First-principles data

Crystal, Space group, Case, lab value, Functional, Remark, Result
Cs2RbRhCl6, Fm-3m, -, -, r2SCAN, -, volume 32 Å³/atom
Ti2PdNi3Al2, P-4m2, +1.5% shear strain between [001] and [100], -, PET-OMat-S (machine-learned potential), -, lowest optical phonon at the zone centre (negative if imaginary) 60.32 cm⁻¹
cotunnite hafnia, -, +1.2% biaxial strain in the (001) plane, -, r²SCAN+SOC, -, "energy relative to the unstrained cell 3.856 meV/atom; mean in-plane stress, positive in tension 5.080 GPa"
tetragonal B₂NP, No. 122, -, -, r2SCAN, doubtful, mean electron mass 0.35 m_e
orthorhombic ZrKF₅, No. 71, -, -, r²SCAN+SOC, -, energy of formation -3.8 eV/atom
Sn2PbGeSe2Te2, Pm, -, -, r²SCAN+rVV10, -, density 6.603 g/cm³; mean distance to the nearest neighbour 2.759 Å; lattice constant a 4.673 Å; lattice constant b 4.247 Å; lattice constant c 11.79 Å; β of the conventional cell 90.34 °
Fe6AlGe, P4/mmm, -, -, PBEsol, without LO-TO splitting, top optical phonon 362 cm-1
cubic AuPt, No. 221, -, -, r2SCAN, -, density of states within about 0.2 eV of the Fermi level 0.748 states/eV per atom; mean Fermi velocity 4.932 10⁵ m/s
rhombohedral CuAlSe₂ (copper aluminium diselenide), No. 160, -, -, rev-vdW-DF2, -, density of states within about 0.2 eV of the Fermi level 0.091 states/eV per atom
orthorhombic ZnV₂O₆ (zinc metavanadate), No. 38, -1% biaxial strain in the (001) plane, unstrained ZnV2O6 (C2): volume 11.07 Å³/atom (diffraction), WC, -, volume 15 Å³/atom
orthorhombic Sn (tin), No. 55, -, Sn (I41/amd): volume 27.05 Å³/atom (diffraction), PET-OMAD-S (machine-learned potential), -, volume 36 Å³/atom
Ti3ReNi2, P4/mmm, -, -, r2SCAN, -, volume 14 Å³/atom